At the CHGNet 0.3.0 (machine-learned potential) level, Ba2NiCrO6 [P4/mmm] (remark: doubtful: it relaxed to a cell whose proportions differ from the given one's by over 8%) shows a lowest Γ-point phonon frequency excluding acoustic modes (imaginary reported as negative) of -208.1 cm^-1. According to revPBE, CdMgSSe [Pmm2, No. 25] has a θ_D from elastic constants of 232.9 K. At the rigid-ion Morse (force field) level, ordered Mg₀.₅Zn₀.₅O [Pm, No. 6] (biaxial ε_∥ = +1%, (001) plane) shows an energy difference ΔE with respect to the unstrained lattice of 2.065 meV atom⁻¹ and an average in-plane normal stress (+ tensile, − compressive) of 3.522 GPa. At the LDA level, Sn₂CdAs₂ [R3̄m, No. 166] shows an average volume per atom of 23.7 A^3/atom. At the PBE level, Mn₃GeC [Pm3̄m, No. 221] shows an average volume per atom of 11.0 A^3/atom. When Mn3GeC (I4/mcm) is measured, the volume is 11.68 Å³/atom (diffraction). According to PBE, NbWSi₂ [Pmc2₁, No. 26] has an average DOS within approximately ±0.2 eV of the Fermi level of 0.691 states/eV per atom. According to MACE-MPA-0 (machine-learned potential), AuMgNa₄ [I422, No. 97] (biaxially strained by +3% in the (110) plane, cell otherwise fixed) has an energy difference ΔE with respect to the unstrained lattice of 6.629 meV atom⁻¹ and an average in-plane normal stress (+ tensile, − compressive) of 1.143 GPa. According to HSE06, ordered CsCl₀.₅Br₀.₅ [P4/mmm, No. 123] (biaxially strained by +3% in the (001) plane, cell otherwise fixed) has a calculated E_g^dir of 5.750 eV.